DFT results

When Al1 Cl1 O1 (space group Pmmn) is calculated with vdW-DF3-opt2, the formation energy is -2.6 eV per atom. Measurements on it find a formation enthalpy of -794.8 kJ/mol, or -2.746 eV/atom (powder, 298 K, solution calorimetry).
When B-type Sm₂O₃ (r²SCAN-relaxed geometry) is calculated with r2SCANh (remark: 4f levels left out), the calculated band gap is 5.1 eV. Experiment gives Sm2O3 (B-form, C2/m) an optical gap of 5.04 eV (film, 298 K, UV absorption edge).
When FeAl2O4 (space group Fd-3m) is calculated with r2SCAN+rVV10, the lattice constant a is 8.118 Å. As measured, it has a = 8.135 Å (hercynite (spinel)).
We ran r2SCAN+D3 on CaC2-type LuC2 (space group I4/mmm) and found that its formation energy is -0.3 eV per atom. As measured, LuC2 (I4/mmm) has a formation enthalpy of -117 kJ/mol (298 K).